First-principles data

crystal; symmetry; system; theory; remark; result; measured
Sr2ZnSn2OS6; P-421m; r2SCAN-optimized structure; r²SCANh; -; calculated energy gap 3.1 eV; band gap 3.52 eV
Zr2Co; I4/mcm; -; PET-OMat (a learned potential that was trained on PBE), at its own relaxed structure and not DFT's; -; E_form -0.3 eV/atom; formation enthalpy -79.3 kJ/mol (by direct synthesis calorimetry)
Pr2Te4O11; C2/c; -; HSE06; -; "a 12.737 Å; unit-cell edge length b 5.295 Å; unit-cell parameter c 16.597 Å; crystallographic angle β 104.31 degrees"; -
TiN; -; -; r²SCANh; the same as without the splitting, since it is a metal in r²SCANh; ω_max(Γ) with LO-TO splitting 536 cm-1; -
TiRh3; Pm-3m; -; rVV10; -; "longitudinal sound speed 6.17 km s⁻¹; transverse sound velocity v_t 3.49 km s⁻¹; T_D 469 K"; Debye temperature 526 K (calorimetric)
LaOBr; P4/nmm; -; LAK; -; mean atomic volume 23 A^3/atom; volume 21.07 Å³/atom (diffraction)
perovskite KCoF3; Pm-3m; -; r²SCAN+U, with HSE06's ε∞; -; static ε_r 7; static permittivity 7.04 (capacitance at 100 kHz)
tetragonal TlS; I4/mcm; -; PBEsol; -; E_form -0.2 eV/atom; formation enthalpy -52.72 kJ/mol, or -0.2732 eV/atom (298 K)
CaTaO2N; Pmc21; -; HSE06+D3; -; calculated energy gap 2.6 eV; CaTaO2N (alloy, Pnma): band gap 2.48 eV (diffuse reflectance)
pyromorphite (Pb5(PO4)3Cl); -; -; revPBE; of the electrons alone, at long wavelengths; "refraction index 2.03; double refraction 0.0122"; refractive index 2.06 (pyromorphite, at 589 nm), size of the birefringence 0.008 (pyromorphite, single crystal, at 589 nm)
HfAu2; I4/mmm; -; PBE; -; "a 3.579 Å; unit-cell parameter c 8.787 Å"; a = 3.52 Å (MoSi2 type)
WB4; P63/mmc; -; RPBE; -; "a 2.971 Å; unit-cell parameter c 11.042 Å"; -
vacancy-ordered double perovskite Cs2TeI6; -; at the r2SCAN+rVV10 geometry; HISS; -; calculated direct gap E_g^dir 2.26 eV; -
KI; Fm-3m; -; MS2; -; E_form -1.6 eV/atom; formation enthalpy -327.9 kJ/mol, or -1.699 eV/atom (298 K)
Cs2W3O9(TeO3); P63; -; RPBE; "it relaxed far from the starting structure; of the electrons alone, at long wavelengths"; "refraction index 1.98; double refraction 0.227"; -
rocksalt PbTe; -; -; BLYP; -; "ω_max(Γ) with LO-TO splitting 98.8 cm-1; wavenumber of the LO mode at the zone centre 98.8 cm-1"; zone-centre LO phonon 114 cm⁻¹ (temperature-independent, neutron scattering and tunneling)